LiLaTe2 (P-3m1) by AM05 => volume per atom 31 Å³ per atom
SrCaRuH6 (F-43m) by PET-MAD-S 1.6+D3(BJ) (machine-learned potential) => compression modulus 58 GPa
Al6P2AsSb3 (P3m1) by HSE06 => calculated smallest valence-to-conduction band gap at the same k-point 1.095 eV, mh* (harmonic average over directions) 0.292 m₀
Li3RhO4 (Cmmm), +1% biaxial strain in the (010) plane by r2SCAN => calculated energy band gap 0.9 eV
Sr8RuRh3 (Pm-3m) by r2SCAN (remark: without LO-TO splitting) => ω_max(Γ) 145 cm⁻¹
ordered In0.6Al0.4As (R3m), at 4 GPa by r2SCAN (remark: without LO-TO splitting) => ω_max(Γ) 389 cm⁻¹
Ti3ZnN (P63/mmc) by LDA => volume per atom 13 Å³ per atom
Ca2PtAuP2 (P-6m2), +3% biaxial strain in the (001) plane by r2SCAN => density of states within about 0.2 eV of the Fermi energy 0.225 states/eV per atom, E_strain 13.36 meV atom⁻¹, mean in-plane stress σ∥ (positive = tensile) 3.493 GPa
Hf2S (P-3m1) by r2SCAN => volume per atom 19 Å³ per atom
MgZr3N (Pm-3m) by PBEsol => compression modulus 136 GPa
ScAgPdIn (F-43m) by PBEsol => volume per atom 18 Å³ per atom
Pb6CdSTe6 (R3m) by HISS+SOC (remark: doubtful: this method may have relaxed the cell to another structure than the given one) => volume per atom 33 Å³ per atom
Ge4S7O (P1) by r2SCAN => CBM effective mass 0.93 m₀
BaAgGa3 (I-4m2), on the lattice of BaMgGa3 by r2SCAN (remark: without LO-TO splitting) => ω_max(Γ) 159 cm⁻¹
TaRh2Al3 (P4mm), on the lattice of TaAg2Al3 by PBEsol (remark: doubtful: a control may not isolate what it is meant to, or may not be quite as described) => c-axis resistivity–mean free path product 14.24 10⁻¹⁶ Ω m²
Pb3SnS4 (Amm2) by LDA => minimum optical phonon frequency ω_min at the Γ point (imaginary modes negative) 31.58 cm⁻¹
Be2HgZnTe4 (Cm) by HSE06 => E_form -0.4 eV/atom
MgTe (F-43m), -2% uniaxial strain along [110] by AM05 => volume per atom 34 Å³ per atom; vs experimental value: unstrained MgTe (P63mc): volume 32.42 Å³/atom (diffraction)
ordered Ge0.75Sn0.25 (R3m) by LDA => calculated energy band gap 0.0 eV
Sc4PdNi2Cu (R-3m), +4.5% shear strain between [0001] and [1-100] by r2SCAN-L => calculated energy band gap 0.0 eV
ordered Hg0.25Zn0.75Se (P3m1) by Stillinger-Weber (force field) => arithmetic mean of the Voigt and Reuss shear moduli 25.21 GPa, VRH-averaged elastic modulus E 66.55 GPa, C11 104.3 GPa, C12 47.43 GPa, C13 40.06 GPa, C33 92.69 GPa
Cs2TiF4Cl2 (C2/m) by PBEsol => E_form -2.8 eV/atom
Ba4PBiO (I4mm) by r2SCAN+rVV10 => calculated energy band gap 0.8 eV
Ga4Al2N4SbP (Cm) by r2SCAN => calculated energy band gap 0.0 eV